lithium fluoride LiF by DFT-LDA => shear modulus (Hill average) 62.28 GPa, Young's modulus (Hill average) 150.8 GPa, elastic constant C11 159.5 GPa, elastic constant C12 50.61 GPa, elastic constant C44 68.13 GPa; vs observed: shear modulus 48.5 GPa, Young's modulus 116 GPa (cubic, polycrystal, 293 K), C11 111.2 GPa (single crystal, 300 K, adiabatic), C12 47.67 GPa (NaCl type, single crystal, 298 K, adiabatic), C44 62.8 GPa (NaCl type, single crystal)
Cd-Zn compound CdZn11 (Pmm2) by DFT (PBE) => lattice constant a 2.794 Å, lattice constant b 13.90 Å, lattice constant c 4.838 Å, density 7.346 g/cm³, mean distance to the nearest neighbour 2.752 Å, shortest distance from Cd to its first shell of neighbours 2.791 Å
magnesium cadmium oxide MgCd2O3 (P-3m1), under biaxial strain of +2% in the (0001) plane by DFT (PBEsol) => volume 12.1 Å³ per atom
Mo2TaS4TeSe, sheet by PW91 => density of states within about 0.2 eV of the Fermi level 0.372 states/eV per atom
ordered Hf0.25Ti0.75Si (Pm), Pm configuration, 40% heteroatomic pairs by DFT (r2SCAN) => volume 15.3 Å³ per atom
CuAu-ordered In0.5Ga0.5Sb by rSCAN (remark: without LO-TO splitting) => highest zone-center phonon 215 cm⁻¹
MnCo2Ge (Fm-3m), on the lattice of MnCo2Si by PET-OMat-S (machine-learned potential) => bulk modulus 251 GPa
copper iron selenide CuFeSe2 (R-3m), initial space group R-3m by PET-OMat-S (machine-learned potential) => volume 16.9 Å³ per atom; vs observed: CuFeSe2 (P-42c): volume 21.12 Å³/atom (diffraction)
ordered Si0.5Ge0.5 (Ama2), -0.8% uniaxial deformation along [100] by Tersoff (force field) (remark: without LO-TO splitting) => highest zone-center phonon 503 cm⁻¹; vs observed: Si0.5Ge0.5 (diamond-type random alloy, Fd-3m): highest zone-centre phonon 490 cm⁻¹ (film, 300 K, Raman scattering)
Hf2ZrNb2N5 (I4mm), +0.8% biaxial strain in the (100) plane by DFT (PBE) => volume 11.5 Å³ per atom
CuAu-ordered Ga2PAs (P-4m2) by DFT (r2SCAN) => volume 21.5 Å³ per atom
delta-HfN by DFT (PBE) => bulk modulus 272 GPa; vs observed: bulk modulus 306 GPa (rock salt, from single-crystal elastic constants)